According to DFT (PBE), Ti2SiGe (space group Pmmm) (+0.75% (001) biaxial strain) has a V/N of 15.7 Å^3/atom.
According to DFT (PBE), Ni4GeSi3 (space group Pm) has a minimum first-shell distance around Ni of 2.281 Å and a longest Ni bond length in the first coordination shell of 2.813 Å.
At the PBE0 level, Ag3AsSe3 (space group R3c) (+0.75% (0001) biaxial strain) (remark: doubtful: the k-points may have missed a band edge, or a crossing of bands) shows a computed band gap of 1.99 eV.
At the PET-MAD-S 1.6 (machine-learned potential) level, Li (space group Fm-3m) shows a V/N of 21.0 Å^3/atom. Measurements on it find a volume of 21.35 Å³/atom (diffraction).
At the DFT (PBE) level, monoclinic HfO2 (space group P21/c) shows a V/N of 11.8 Å^3/atom. In experiments on it, the volume is 11.53 Å³/atom (diffraction).
At the DFT (PBEsol) level, CrN (space group I4/mmm) (+2% uniaxial strain along [001]) shows an a-axis lattice constant of 2.877 Å, a lattice parameter c of 4.141 Å, a density of 6.398 g/cm³, an average distance from each atom to its closest neighbor of 2.034 Å, a minimum first-shell distance around Cr of 2.034 Å and a longest Cr bond length in the first coordination shell of 2.070 Å. As measured, unstrained CrN (B1, Fm-3m) has a density of 6.1 g/cm³ (X-ray density).
At the PET-MAD-S 1.6 (machine-learned potential) level, Si4CGe3 (space group Pm) (+3.6% uniaxial deformation along [001], cell otherwise fixed) shows an energy relative to the unstrained structure of 15.80 meV per atom and a tension-positive uniaxial stress of 7.338 GPa.
At the DFT (PBEsol) level, Ti2SO (space group Imm2) ([100] axis strained uniaxially by -2%) shows a computed band gap of 0.00 eV.